First-principles data

| crystal | symmetry | system | observed | functional | remark | result |
|---|---|---|---|---|---|---|
| zinc-blende magnesium selenide | - | aluminum-on-magnesium substitution | - | a hydrogen-like model (on r2SCAN+rVV10's band mass) | a hydrogen-like estimate | HSE06 donor ionization energy 0.07 eV; HSE06 depth of the defect's deepest level from the nearer band edge 0.07 eV |
| cubic silver orthophosphate | - | - | - | an optimally tuned hybrid (PBE-based) | - | tuned percentage of short-range HF exchange 40.0 %; spread of the Wannier function used for tuning 0.94 Å² |
| vanadium | Im-3m | - | volume = 13.82 Å³/atom (diffraction) | GGA-PBEsol | - | cell volume per atom 12.9 A^3/atom |
| Ru15GeB24 | P3m1 | - | - | r2SCAN meta-GGA | - | ρ 8.15 g/cm^3; energy above the convex hull of competing phases 111 meV per atom; crystal binding energy relative to isolated atoms 6.40 eV/atom; Fermi-level density of states 0.21 per eV per atom |
| Cd2ZnSe3 | Imm2 | - | - | HSE06 with spin-orbit coupling where it matters, averaged at 300 K, over all directions | - | direction-averaged hole mass from HSE06 0.66 m_e |
| Ni2Si3(20-25) | P63/mmc | non-spin-polarized | - | r2SCAN meta-GGA | - | surface energy 1.73 J m⁻² |
| CaLa2S4 | I-42d | - | - | r2SCAN meta-GGA | - | cell volume per atom 23.6 A^3/atom |
| chalcopyrite cadmium germanium arsenide | - | - | density = 5.6 g/cm³ (chalcopyrite, 298 K, crystalline) | r2SCAN meta-GGA | - | ρ 5.50 g/cm^3; energy above the convex hull of competing phases -21 meV per atom; crystal binding energy relative to isolated atoms 2.82 eV/atom |
| YMg2O3 | Immm | - | - | r2SCAN meta-GGA | - | cell volume per atom 11.3 A^3/atom |
| Hf2CuAs | P21/m | oxygen in an interstitial position | - | r2SCAN meta-GGA | - | O binding energy (one added atom) 4.08 eV; relaxation volume of one O interstitial 6.2 Å³; ΔM_tot of the cell on adding one O atom 0.00 Bohr magnetons |
| Ti4SiN2 | P63/mmc | - | - | r2SCAN meta-GGA | the magnetic order is undecided | highest magnetic moment on any atom 0.23 Bohr magnetons; net magnetization 0.12 T; spin polarization ratio at the Fermi energy (absolute value) 15 %; min(E_non-FM) − EFM 1 meV per magnetic atom |
| In2GeS4 | C2/m | - | - | HSE06 hybrid DFT | - | theoretical Eg^dir 1.73 eV |